hexagonal zinc indium sulfide (P63mc), two-dimensional crystal, 2 monolayers by PBEsol0 -> computed band gap Eg 0.00 eV [observed: ZnIn2S4 (hexagonal layered, P63mc): optical gap = 2.98 eV (few layers, 2 layers, optical absorption)]
trigonal ordered Sn0.5Ge0.25Si0.25(11-20) surface (P3m1), d_slab = 4.2 Å, hydrogen termination by PBEsol -> computed band gap Eg 2.25 eV
rhombohedral antimony trisulfide (R-3m), two-dimensional crystal, 1 ML by HSEsol -> computed band gap Eg 1.15 eV [observed: bulk Sb2S3 (antimonite, Pnma): band gap = 1.7 eV]
orthorhombic ordered NaTa0.5Nb0.5O3 (Amm2) by r2SCAN -> computed band gap Eg 4.18 eV
B2 TiCo (Pm-3m) by rSCAN (remark: doubtful) -> computed band gap Eg 0.00 eV [observed: band gap = 0 eV (a metal, no gap)]
chalcopyrite copper aluminum diselenide(110) surface, d_slab = 7.9 Å by PBE -> computed band gap Eg 1.37 eV [observed: bulk CuAlSe2 (chalcopyrite, I-42d): band gap = 2.67 eV (298 K)]
SrBaH4 (P4/mmm), (101) surface, 14.1 Å film by PBEsol -> computed band gap Eg 1.06 eV
trigonal Mg2 S3 Zn1(11-20) surface (P-3m1), d_slab = 9.1 Å by HSE06@PBE -> computed band gap Eg 2.05 eV
ordered Hf0.25Ti0.5Zr0.25Se1.75Te0.25, two-dimensional crystal by PBE -> computed band gap Eg 0.00 eV
rock-salt tungsten carbide by PW91 -> computed band gap Eg 0.00 eV [observed: band gap = 0 eV (cubic, a metal, no gap)]
trigonal Be1 Cd1 Se1 Te1(11-20) surface (P3m1), d_slab = 12.5 Å by PBE -> computed band gap Eg 1.56 eV
cubic ordered GaSb0.25As0.75 (P-43m) by RPBE -> computed band gap Eg 0.00 eV [observed: GaSb0.25As0.75 (alloy, F-43m): band gap = 1.08 eV (film, 300 K, photoemission)]
beta-InGaO3(100) surface, d_slab = 6.4 Å by LDA -> computed band gap Eg 1.87 eV [observed: bulk InGaO3 (β-Ga2O3 type, C2/m): band gap = 3.3 eV (approximate)]
B1 aluminum nitride by HSE06 -> computed band gap Eg 5.98 eV [observed: AlN (hexagonal): band gap = 6.2 eV (300 K, direct)]
sinoite (disilicon dinitride oxide), (010)-oriented surface, d_slab = 8.3 Å by PBE0@PBE -> computed band gap Eg 5.15 eV
orthorhombic ordered Sc0.5In0.5N (Pmmn) by GW (G0W0 from PBE) -> computed band gap Eg 2.86 eV